1. BaAu2O4 [I4_1/a, #88]: r2SCAN meta-GGA thermal expansion at 300 K (a) 10.4 ppm/K, thermal expansion at 300 K (b) 10.4 ppm/K, thermal expansion at 300 K (c) 3.0 ppm/K
2. BaS3 [P-42_1m, #113], evaluated at temperature T = 300 K: r2SCAN+rVV10 lattice thermal conductivity 2.2 W/(m K), isotopically pure lattice thermal conductivity 2.2 W/(m K), lattice thermal conductivity in 100 nm grains 1.4 W/(m K), lattice thermal diffusivity 1.5 mm²/s, isochoric heat capacity 1.53 MJ/(m³ K), heat capacity weighted anharmonic linewidth percent of frequency 3.1
3. LaScSb [I4/mmm, #139]: r2SCAN+rVV10 highest phonon frequency 234 cm-1, mean phonon frequency 126 cm-1, Debye temperature of the mean phonon frequency 242 K, widest phonon gap 0 cm-1, zero point energy 23.4 meV/atom, isochoric specific heat at 298 K 0.236 J/(g K)
4. Cu2InAlTe4 [I-42m, #121]: r2SCAN+rVV10 rms displacement along one axis at 298 K (Cu) 0.132 Å, rms displacement along one axis at 298 K (In) 0.116 Å, rms displacement along one axis at 298 K (Al) 0.108 Å, rms displacement along one axis at 298 K (Te) 0.106 Å
5. B1 InN: r2SCAN meta-GGA volume 12.6 Å³ per atom [measured: InN (P63mc): volume = 15.39 Å³/atom (diffraction)]
6. BiO2 [C2/c, #15]: r2SCAN meta-GGA band gap's slope at 300 K -0.74 meV/K, band gap's zero point shift -383 meV, band gap's shift at 300 K -517 meV, band gap's change from 0 to 300 K -134 meV, mean electronic permittivity 6.30
7. MgGa4O7 [C2/c, #15], holes in the valence band: r2SCAN+SOC Seebeck coefficient at 300 K (doping 1e+18 per cm³) 659 μV/K, Seebeck coefficient at 300 K (doping 1e+19 per cm³) 462 μV/K, Seebeck coefficient at 300 K (doping 1e+20 per cm³) 272 μV/K, Seebeck coefficient at 300 K (doping 1e+21 per cm³) 123 μV/K
8. In2S3 [Cmc2_1, #36], conduction electrons: r2SCAN+SOC Seebeck coefficient at 600 K (doping 1e+18 per cm³) -370 μV/K, Seebeck coefficient at 600 K (doping 1e+19 per cm³) -184 μV/K, Seebeck coefficient at 600 K (doping 1e+20 per cm³) -56 μV/K
9. MnSeO4 [Cmcm], at 300 K: r2SCAN+U frequency below which heat is carried (50%) 65 cm-1, frequency below which heat is carried (90%) 173 cm-1
10. Ag2In2Te3Se [C2, #5]: r2SCAN+SOC (remark: The undoped crystal's own electrons and holes change the coefficient by 10 μV/K or more up to 10¹⁸ per cm³ at 600 K and up to 10¹⁹ at 900 K, and the second set's often at heavier doping and lower temperature too. Those values, of which some even have their sign reversed, hang on the gap, and on giving electrons and holes the same relaxation time. r2SCAN usually makes a gap too narrow. HSE06 gives these bands a gap of 0.79 eV) undoped conductivity over relaxation time (300 K) 0.00048 ×10¹⁸ per Ω m s, undoped conductivity over relaxation time (600 K) 0.061 ×10¹⁸ per Ω m s, undoped conductivity over relaxation time (900 K) 0.38 ×10¹⁸ per Ω m s
11. SrC2O4·H2O [P-1, #2], conduction electrons: HSE06+SOC Seebeck coefficient at 600 K (doping 1e+18 per cm³) -743 μV/K, Seebeck coefficient at 600 K (doping 1e+19 per cm³) -544 μV/K, Seebeck coefficient at 600 K (doping 1e+20 per cm³) -346 μV/K, Seebeck coefficient at 600 K (doping 1e+21 per cm³) -148 μV/K
12. BaAg2SiS4 [I222, #23]: r2SCAN meta-GGA refractive indices for light polarised (along a) 2.440, refractive indices for light polarised (along b) 2.397, refractive indices for light polarised (along c) 2.274